Calculated properties

Q: What does DFT (PBEsol) give for wurtzite ZnO in P63mc (-3% biaxial strain in the (10-10) plane)?
A: The lowest zone-centre optic mode frequency (negative when imaginary) is 82.49 cm^-1.

Measurements on TiSi2 (Fddd) find a volume of 14.14 Å³/atom (diffraction).
Q: What does PET-OMAD-S (machine-learned potential) give for C49 TiSi₂ in Cmcm?
A: The V/N is 13.9 Å3/atom.

Q: What does HSE06 hybrid DFT give for orthorhombic Sc₂HfS₄ in Cmmm?
A: The ΔE_f is -1.99 eV per atom.

Task: estimate the optB88-vdW result for rhombohedral BaCuAs₂ in R3̄m.
Answer: ΔE_f -0.41 eV per atom

Q: What does r2SCAN meta-GGA give for tetragonal InAl₂NAs₂ in I4̄m2 (+2% (001) biaxial strain)?
A: The lattice parameter a is 3.899 angstrom, the lattice parameter c is 15.30 angstrom, the mass per unit volume is 4.749 g/cm³, the average nearest-neighbor distance ⟨d_NN⟩ is 2.274 angstrom, the minimum first-shell coordination distance d_min of In is 2.569 angstrom and the maximum distance from In to its first-shell neighbors is 2.569 angstrom.

Q: What does DFT (PBEsol) give for RuRhPtAl3 in Amm2?
A: The lowest zone-centre optic mode frequency (negative when imaginary) is 110.9 cm^-1.

Experimentally, unstrained Mn3Ge (D0_22, I4/mmm) has an ordered moment of 3.3 μB (for Mn, 298 K, composition Mn3.4Ge, site I, alternative solution).
Task: estimate the EV93 result for Mn3Ge in I4/mmm (+1% biaxial strain in the (100) plane, other dimensions held) (remark: not the ground state).
Answer: N(E) within ~0.2 eV of E_F 0.535 states/eV per atom, ⟨v_F⟩ 2.937 10⁵ m/s, spin polarization P close to the Fermi level -33.25 % and max. atomic spin moment m_s 2.064 Bohr magnetons

Task: estimate the DFT (PBEsol) result for cubic VAg₃ in Pm3̄m (using the VPd₃ cell parameters) (remark: without LO-TO splitting).
Answer: highest-frequency Γ mode without LO–TO splitting 273 cm^-1

Q: What does DFT-LDA give for cubic Ca₆AlPbO₂ in Fm3̄m?
A: The bulk modulus B is 58 GPa.

Task: estimate the r2SCAN meta-GGA result for tetragonal SrPt₂In₂ in I4/mmm.
Answer: basal-plane resistivity due to electron-phonon scattering at 300 K 12.98 μΩ·cm, phonon resistivity ρ_ph parallel to c at T = 300 K 15.59 μΩ·cm, electron-phonon interaction constant lambda 0.423 and electronic mean free path at T = 300 K 9.396 nm

Q: What does HSE06 hybrid DFT give for tetragonal BaCdW₂O₈ in I4̄m2?
A: The theoretical minimum direct band gap is 4.745 eV.

Q: What does HSE06 hybrid DFT give for orthorhombic CaIn₂O₄ in Cmcm (+0.5% (100) biaxial strain)?
A: The V/N is 12.7 Å3/atom.

Q: What does HSE06 hybrid DFT give for tetragonal MgCd₂HgTe₄ in P4̄2m?
A: The V/N is 34.9 Å3/atom.

Task: estimate the r2SCAN meta-GGA result for orthorhombic TaWMo₂As₄ in Amm2.
Answer: electron-phonon interaction constant lambda 0.253 and electronic mean free path at T = 300 K 8.711 nm

Q: What does r2SCAN meta-GGA give for monoclinic BiSO₃F in P2₁/m?
A: The mean electronic dielectric constant ε_∞ is 3.319 and the long-wavelength refractive index n_∞ averaged over polarisation directions is 1.822.

When Si3N4 (P63/m) is measured, the volume is 10.39 Å³/atom (150 K, diffraction).
Task: estimate the DFT (PBEsol) result for β-Si₃N₄.
Answer: V/N 10.5 Å3/atom